Calculated properties

AuLiZr (No. 107) | DFT (LDA) | atomic volume: 16.8 Å3/atom
Ba2O6SnZr (No. 225) | DD-PBE0 | theoretical Eg^dir: 6.500 eV [lab value: BaZr0.5Sn0.5O3 (alloy, Pm-3m): band gap 4.2 eV (UV-vis diffuse reflectance at room temperature)]
kesterite copper zinc germanium sulfide, (110) in-plane biaxial strain of -3% | DFT-HSE06 (remark: without LO-TO splitting) | top zone-centre optical mode: 403 cm^-1
CdLi2S2SeSiTe (No. 1) | DFT-PBEsol | longitudinal acoustic velocity (polycrystalline average): 3.952 km s⁻¹ | vt (polycrystal): 2.025 km s⁻¹ | Debye temperature from elastic constants: 237.6 K
CuRu4Ta3 (No. 47), +4.5% uniaxial deformation along [001] | DFT (LDA) | electronic DOS in a window of about ±0.2 eV centered on the Fermi energy: 0.383 states/eV per atom
stannite-type CZTS, +2.25% strain along [100], no Poisson relaxation | DFT-PBEsol | total energy per atom referenced to zero strain: 3.112 meV per atom | uniaxial stress (tension positive): 2.268 GPa
AgO2Pd (No. 194) | DFT-HSE06 | atomic volume: 13.5 Å3/atom
Ag4In3Sn (No. 187) | r2SCAN+SOC (remark: doubtful) | electronic DOS in a window of about ±0.2 eV centered on the Fermi energy: 0.422 states/eV per atom
CsH6IrPb (No. 156) | DFT-r2SCAN | atomic volume: 15.7 Å3/atom
Hf10ZnCd (I4/mmm) | DFT-r2SCAN | formation enthalpy: -0.01 eV per atom
InS2Sc (No. 166) | DFT-PBEsol (remark: doubtful: the gap is so narrow that the bands may be inverted) | me*: 0.94 mₑ
AuNiS2 (No. 166) | DFT-PBEsol (remark: without LO-TO splitting) | top zone-centre optical mode: 419 cm^-1
As2Mn2Sr (No. 164) | DFT-PBEsol (remark: not the ground state) | wavenumber of the lowest-lying optical phonon at the Brillouin zone centre (negative if imaginary): 95.93 cm^-1
NiSi4Ti (No. 166), +1.5% uniaxial deformation along [11-20] | WC | electronic DOS in a window of about ±0.2 eV centered on the Fermi energy: 0.360 states/eV per atom
HfNi4 (No. 87), keeping the TaNi4 lattice | MACE-MPA-0 (machine-learned potential) | wavenumber of the lowest-lying optical phonon at the Brillouin zone centre (negative if imaginary): 118.6 cm^-1
Br2Cl4Cs2Mo (No. 139) | DFT-PBEsol | wavenumber of the lowest-lying optical phonon at the Brillouin zone centre (negative if imaginary): 39.75 cm^-1
CaPtCu2 (R3m), on the lattice of CaNiCu2 | DFT-HSE06 (remark: without LO-TO splitting) | top zone-centre optical mode: 269 cm^-1
AlGaIn2O6 (No. 187) | DFT-PBEsol (remark: without LO-TO splitting) | top zone-centre optical mode: 715 cm^-1
FePd7 (No. 225) | TM | electronic DOS in a window of about ±0.2 eV centered on the Fermi energy: 1.167 states/eV per atom | spin polarization near the Fermi level: -48.78 % | maximum local spin moment: 3.378 μB
Rb2TeS2 (Cmc21), +2% biaxial strain in the (001) plane | r2SCAN+D4 | theoretical Eg^dir: 1.398 eV
FeIn3 (P42/mnm) | DFT-r2SCAN | wavenumber of the lowest-lying optical phonon at the Brillouin zone centre (negative if imaginary): 45.05 cm^-1
FrLuSe2 (R-3m) | PET-MAD-S 1.6 (machine-learned potential) | atomic volume: 32.6 Å3/atom
FeNa2O2 (No. 164) | DFT-r2SCAN (remark: not the ground state) | atomic volume: 14.2 Å3/atom
Co3Al2Ge2 (Immm) | DFT-r2SCAN | formation enthalpy: -0.25 eV per atom
AuCuPt4 (No. 123) | r2SCAN+rVV10 | theoretical band-gap energy: 0.00 eV
Rh2TaW3 (No. 65) | PBEsol+DMFT | largest paramagnetic-state d-shell local moment at long times: 0.014 μB | max. instantaneous d moment: 1.262 μB | quasiparticle mass enhancement factor m*/mb: 1.030
Cd7MgSSe7 (No. 156), (0001) in-plane biaxial strain of -1.5% | DFT-HSE06 | out-of-plane strain ε⊥ for the (0001) orientation: 1.298 %
AuCd4 (I4/mmm) | MACE-MPA-0 (machine-learned potential) | atomic volume: 21.4 Å3/atom
WZ indium phosphide, biaxially strained by -2.4% in the (11-20) plane, cell otherwise fixed | DFT-PBEsol (remark: doubtful) | ⟨ε∞⟩: 10.59 | mean long-wavelength refractive index: 3.254 [lab value: unstrained InP (F-43m): electronic permittivity 9.52 (300 K); unstrained InP (phase not stated): refractive index 3.1 (300 K, infrared)]
Mg6Hf2ZrIn3 (C2/m), at 2 GPa | DFT-r2SCAN | electronic DOS in a window of about ±0.4 eV centered on the Fermi energy: 0.406 states/eV per atom
HgSc4Sb4S (R3m) | DFT-HSE06 | theoretical band-gap energy: 1.28 eV
AgHf2NZr (No. 123) | DFT (LDA) | electronic DOS in a window of about ±0.2 eV centered on the Fermi energy: 0.493 states/eV per atom